Computed values

Crystal	Symmetry	Functional	V/N [Å³ per atom]	expt.
Sr₃Rh₇Cu₂	R3̄m	r2SCAN meta-GGA	18	-
RbK₂In₃F₁₂	R3̄m	r2SCAN meta-GGA	19	-
La₂Fe	Pnma	r2SCAN meta-GGA	28	-
Pt₄GeSi	P4/mmm	r2SCAN meta-GGA	16	-
Ni3Ge2S2	R-3m	r2SCAN meta-GGA	15	-
La₁₂MgCo₆	Im3̄	r2SCAN meta-GGA	28	-
paraelectric potassium selenate	-	r2SCAN meta-GGA	17	volume 17.19 Å³/atom (diffraction)
PtGe₁₃Si₁₇P	Pm	r2SCAN meta-GGA	21	-
TaNb₄Zn	P4/mmm	r2SCAN meta-GGA	17	-
CrPSeS₃	C2/m	r²SCAN+rVV10	21	-
CaIrAl₄Si₂	P4/mmm	r2SCAN meta-GGA	18	-
BaGa4Se7	Pmn21	r²SCAN+rVV10	26	BaGa4Se7 (Pc): volume 26.01 Å³/atom (93 K, diffraction)
K₃(S₂O₇)(HSO₄)	P2₁/c	r2SCAN meta-GGA	15	-
Ca₄Ir₇As₆	Im3̄m	r2SCAN meta-GGA	17	-
TaSiSb	P4/nmm	r2SCAN meta-GGA	18	-
PuHfH₄	P4/mmm	r2SCAN meta-GGA	10	-